mBJ predicts that BaCaPb (Pnma) has a computed largest gap near EF of 0.499 eV and a computed energy of the lowest unoccupied state relative to the highest occupied state of 0.499 eV.
HSE06 hybrid DFT gives Br replacing I in SrCaPI (R3m) (14.3% Br-doped) a computed largest gap near EF of 2.412 eV and a computed energy of the lowest unoccupied state relative to the highest occupied state of 2.412 eV.
HSE06+D3(BJ) gives I replacing Se (site 8 of 8) in In₅Ga₃Se₈ (Pm) (1 out of 16) a computed largest gap near EF of 1.043 eV and a computed energy of the lowest unoccupied state relative to the highest occupied state of 0.000 eV.
optB88-vdW gives Y replacing Ba in BaC₂ (C2/c) (1 out of 8) a computed largest gap near EF of 2.008 eV and a computed energy of the lowest unoccupied state relative to the highest occupied state of 0.000 eV.
HSE06 hybrid DFT gives a neutral O vacancy (site 7 of 8) in ZrTiGe₂O₈ (Cm) (simulation box of 36 atoms) a computed largest gap near EF of 3.154 eV and a computed energy of the lowest unoccupied state relative to the highest occupied state of 3.154 eV.
DSH predicts that Au substituting for Zn (site 2 of 2) in Zn3Ta2O8 (C2/c) (1 in 6) has a computed largest gap near EF of 3.367 eV, a computed energy of the lowest unoccupied state relative to the highest occupied state of 3.367 eV, a net spin magnetization integrated over the cell of 1 Bohr magnetons and a maximum site-projected spin moment of 0.541 Bohr magnetons. In experiments on undoped Zn3Ta2O8 (C2/c), the band gap is 4.5 eV (powder, UV-Vis diffuse reflectance).
HSEsol gives O replacing P in a sheet of GeP (1 out of 18) a computed largest gap near EF of 0.619 eV, a net spin magnetization integrated over the cell of 1 Bohr magnetons and a maximum site-projected spin moment of 0.082 Bohr magnetons.
HSE06 hybrid DFT gives a neutral Ge-on-C antisite (site 1 of 2) in 4H-GeC (P63mc) (32-atom cell) a computed largest gap near EF of 1.719 eV and a computed energy of the lowest unoccupied state relative to the highest occupied state of 1.719 eV.